Simulation summary

When C2 Hf1 V1 W1 in R3m is calculated with PET-OMat-S (machine-learned potential), the single-crystal elastic constant C44 is 119.1 GPa, the Hill-averaged Poisson ratio is 0.265, the v_L (polycrystal) is 5.818 km s⁻¹, the transverse sound velocity v_t of the polycrystalline aggregate is 3.291 km s⁻¹ and the Debye temperature derived from elastic moduli is 474.5 K. We ran PBEsol on GaIn5P3As3 in P3m1 and found that its single-crystal elastic constant C44 is 25.08 GPa, its Hill-averaged Poisson ratio is 0.291, its empirical Vickers hardness estimate is 4.524 GPa, its v_L (polycrystal) is 4.444 km s⁻¹, its transverse sound velocity v_t of the polycrystalline aggregate is 2.414 km s⁻¹ and its Debye temperature derived from elastic moduli is 271.1 K. As measured, unstrained N1 Sc1 (Fm-3m) has a Debye temperature of 721 K. When N1 Sc1 in P63mc (with the lattice vectors of InN) is calculated with PET-MAD-S 1.6 (machine-learned potential), the single-crystal elastic constant C44 is 54.87 GPa, the Hill-averaged Poisson ratio is 0.290, the v_L (polycrystal) is 7.199 km s⁻¹, the transverse sound velocity v_t of the polycrystalline aggregate is 3.918 km s⁻¹ and the Debye temperature derived from elastic moduli is 521.3 K. We ran SevenNet-0 (machine-learned potential) on Al2 As4 B1 Ga1 in P3m1 and found that its single-crystal elastic constant C44 is 26.91 GPa. When Li2 Mg2 O5 Pb2 in P-3m1 is calculated with MACE-MPA-0 (machine-learned potential), the single-crystal elastic constant C44 is 48.54 GPa. When Al2 B1 Ga3 N6 in P3m1 is calculated with PET-OMAD-S (machine-learned potential), the single-crystal elastic constant C44 is 90.82 GPa, the Hill-averaged Poisson ratio is 0.338, the empirical Vickers hardness estimate is 11.11 GPa, the v_L (polycrystal) is 7.865 km s⁻¹, the transverse sound velocity v_t of the polycrystalline aggregate is 3.891 km s⁻¹ and the Debye temperature derived from elastic moduli is 599.6 K. When Cu (Fm-3m) is measured, the C44 is 75.4 GPa (cubic, single crystal, 298 K), the Poisson's ratio is 0.34 (isotropic), the longitudinal speed of sound is 4759 m/s (293 K), the transverse speed of sound is 2325 m/s (293 K) and the Debye temperature is 343 K (fcc). When Cu in Fm-3m is calculated with LDA, the single-crystal elastic constant C44 is 98.26 GPa, the Hill-averaged Poisson ratio is 0.348, the v_L (polycrystal) is 5.293 km s⁻¹, the transverse sound velocity v_t of the polycrystalline aggregate is 2.556 km s⁻¹ and the Debye temperature derived from elastic moduli is 385.2 K. We ran PBE on Al1 Pd1 Y1 Zn1 in F-43m and found that its single-crystal elastic constant C44 is 11.92 GPa, its Hill-averaged Poisson ratio is 0.427, its v_L (polycrystal) is 4.136 km s⁻¹, its transverse sound velocity v_t of the polycrystalline aggregate is 1.472 km s⁻¹ and its Debye temperature derived from elastic moduli is 189.0 K. We ran SevenNet-l3i5 (machine-learned potential) on Ga5P4As in R3m and found that its single-crystal elastic constant C44 is 32.47 GPa, its Hill-averaged Poisson ratio is 0.273, its empirical Vickers hardness estimate is 5.575 GPa, its v_L (polycrystal) is 5.272 km s⁻¹, its transverse sound velocity v_t of the polycrystalline aggregate is 2.945 km s⁻¹ and its Debye temperature derived from elastic moduli is 351.8 K. We ran PET-OMat-S (machine-learned potential) on Ni2 Ru1 Si8 V1 in P4/mmm and found that its single-crystal elastic constant C44 is 93.15 GPa, its Hill-averaged Poisson ratio is 0.307, its v_L (polycrystal) is 6.934 km s⁻¹, its transverse sound velocity v_t of the polycrystalline aggregate is 3.659 km s⁻¹ and its Debye temperature derived from elastic moduli is 503.4 K. When B2 NiGa in Pm-3m is calculated with LDA, the single-crystal elastic constant C44 is 95.43 GPa and the Hill-averaged Poisson ratio is 0.384. We ran PET-OMat-S (machine-learned potential) on Br6 Cs2 Pb1 Zn1 in P4/mmm and found that its single-crystal elastic constant C44 is 4.87 GPa, its Hill-averaged Poisson ratio is 0.317, its v_L (polycrystal) is 2.592 km s⁻¹, its transverse sound velocity v_t of the polycrystalline aggregate is 1.343 km s⁻¹ and its Debye temperature derived from elastic moduli is 133.4 K. We ran PBE on hexagonal K3As and found that its single-crystal elastic constant C44 is 4.82 GPa, its Hill-averaged Poisson ratio is 0.302, its v_L (polycrystal) is 3.172 km s⁻¹, its transverse sound velocity v_t of the polycrystalline aggregate is 1.688 km s⁻¹ and its Debye temperature derived from elastic moduli is 166.1 K. When As2 C1 Ca2 Sc2 in P-6m2 is calculated with SevenNet-l3i5 (machine-learned potential), the single-crystal elastic constant C44 is 32.38 GPa, the Hill-averaged Poisson ratio is 0.345, the v_L (polycrystal) is 5.588 km s⁻¹, the transverse sound velocity v_t of the polycrystalline aggregate is 2.721 km s⁻¹ and the Debye temperature derived from elastic moduli is 319.8 K. We ran MACE-MPA-0 (machine-learned potential) on Co2 Ni1 Ru1 Si4 in R-3m and found that its single-crystal elastic constant C44 is 27.95 GPa, its Hill-averaged Poisson ratio is 0.429, its v_L (polycrystal) is 6.271 km s⁻¹, its transverse sound velocity v_t of the polycrystalline aggregate is 2.212 km s⁻¹ and its Debye temperature derived from elastic moduli is 333.9 K. When CdSnSSe in R3m is calculated with SevenNet-l3i5 (machine-learned potential), the single-crystal elastic constant C44 is 21.28 GPa, the Hill-averaged Poisson ratio is 0.341, the v_L (polycrystal) is 3.611 km s⁻¹, the transverse sound velocity v_t of the polycrystalline aggregate is 1.772 km s⁻¹ and the Debye temperature derived from elastic moduli is 204.5 K. When Mg3 Sc1 in Pm-3m is calculated with r2SCAN+rVV10, the single-crystal elastic constant C44 is 48.85 GPa and the Hill-averaged Poisson ratio is 0.354. When L12 TaCo3 in Pm-3m is calculated with PBEsol, the single-crystal elastic constant C44 is 191.9 GPa, the Hill-averaged Poisson ratio is 0.266, the v_L (polycrystal) is 6.084 km s⁻¹, the transverse sound velocity v_t of the polycrystalline aggregate is 3.433 km s⁻¹ and the Debye temperature derived from elastic moduli is 502.8 K. We ran PBEsol on As1 In3 Sb2 in P3m1 (remark: doubtful) and found that its single-crystal elastic constant C44 is 17.26 GPa, its Hill-averaged Poisson ratio is 0.297, its empirical Vickers hardness estimate is 3.236 GPa, its v_L (polycrystal) is 3.627 km s⁻¹, its transverse sound velocity v_t of the polycrystalline aggregate is 1.947 km s⁻¹ and its Debye temperature derived from elastic moduli is 202.9 K. We ran PET-OMat-S (machine-learned potential) on ordered Sn0.3Ge0.4Si0.3 in R3m and found that its single-crystal elastic constant C44 is 31.94 GPa, its Hill-averaged Poisson ratio is 0.232, its empirical Vickers hardness estimate is 5.289 GPa, its v_L (polycrystal) is 4.670 km s⁻¹, its transverse sound velocity v_t of the polycrystalline aggregate is 2.759 km s⁻¹ and its Debye temperature derived from elastic moduli is 305.7 K. We ran PET-MAD-S 1.6 (machine-learned potential) on C1 Ge4 Si4 Ta1 in R3m and found that its single-crystal elastic constant C44 is 35.64 GPa, its Hill-averaged Poisson ratio is 0.323, its v_L (polycrystal) is 5.014 km s⁻¹, its transverse sound velocity v_t of the polycrystalline aggregate is 2.565 km s⁻¹ and its Debye temperature derived from elastic moduli is 318.9 K. When N1 Nb1 (Fm-3m) is measured, the C44 is 117 GPa (295 K, neutron scattering). When N1 Nb1 in Fm-3m is calculated with PBEsol, the single-crystal elastic constant C44 is 81.05 GPa. When As1 Bi1 Li2 O6 in P4/m is calculated with MACE-MPA-0 (machine-learned potential), the single-crystal elastic constant C44 is 39.91 GPa, the Hill-averaged Poisson ratio is 0.316, the v_L (polycrystal) is 5.715 km s⁻¹, the transverse sound velocity v_t of the polycrystalline aggregate is 2.967 km s⁻¹ and the Debye temperature derived from elastic moduli is 435.8 K. We ran PBEsol on L12-ordered Fe3Au and found that its single-crystal elastic constant C44 is 122.0 GPa, its largest local spin magnetic moment μ_spin is 2.533 μB, its Hill-averaged Poisson ratio is 0.326, its v_L (polycrystal) is 5.092 km s⁻¹, its transverse sound velocity v_t of the polycrystalline aggregate is 2.586 km s⁻¹ and its Debye temperature derived from elastic moduli is 369.9 K. We ran SevenNet-0 (machine-learned potential) on NaAuC2N2 in R-3 and found that its single-crystal elastic constant C44 is 6.60 GPa, its Hill-averaged Poisson ratio is 0.339, its v_L (polycrystal) is 2.895 km s⁻¹, its transverse sound velocity v_t of the polycrystalline aggregate is 1.430 km s⁻¹ and its Debye temperature derived from elastic moduli is 180.3 K. We ran MACE-MPA-0 (machine-learned potential) on KLaNb2O6 in P4/mmm and found that its single-crystal elastic constant C44 is 46.54 GPa, its Hill-averaged Poisson ratio is 0.335, its v_L (polycrystal) is 6.818 km s⁻¹, its transverse sound velocity v_t of the polycrystalline aggregate is 3.397 km s⁻¹ and its Debye temperature derived from elastic moduli is 476.7 K. We ran PET-MAD-S 1.6 (machine-learned potential) on As1 Nb1 in I41md and found that its single-crystal elastic constant C44 is 91.50 GPa. When Au3 Zn1 in Pm-3m is calculated with LDA, the single-crystal elastic constant C44 is 50.47 GPa, the Hill-averaged Poisson ratio is 0.425, the v_L (polycrystal) is 3.558 km s⁻¹, the transverse sound velocity v_t of the polycrystalline aggregate is 1.285 km s⁻¹ and the Debye temperature derived from elastic moduli is 172.5 K. When MnZnOS in P3m1 is calculated with PBE, the single-crystal elastic constant C44 is 19.60 GPa, the largest local spin magnetic moment μ_spin is 4.424 μB, the Hill-averaged Poisson ratio is 0.354, the v_L (polycrystal) is 5.369 km s⁻¹, the transverse sound velocity v_t of the polycrystalline aggregate is 2.553 km s⁻¹ and the Debye temperature derived from elastic moduli is 334.0 K. We ran SevenNet-0 (machine-learned potential) on CsNaBeF4 in P63 and found that its single-crystal elastic constant C44 is 12.41 GPa, its Hill-averaged Poisson ratio is 0.315, its v_L (polycrystal) is 3.405 km s⁻¹, its transverse sound velocity v_t of the polycrystalline aggregate is 1.768 km s⁻¹ and its Debye temperature derived from elastic moduli is 222.2 K. We ran PET-OMat-S (machine-learned potential) on TiRuPtSi2 in I-4m2 and found that its single-crystal elastic constant C44 is 41.54 GPa, its Hill-averaged Poisson ratio is 0.343, its v_L (polycrystal) is 5.554 km s⁻¹, its transverse sound velocity v_t of the polycrystalline aggregate is 2.716 km s⁻¹ and its Debye temperature derived from elastic moduli is 365.4 K. We ran PET-OMat-S (machine-learned potential) on Co12 Fe1 Mn3 in P4/mmm and found that its single-crystal elastic constant C44 is 216.8 GPa.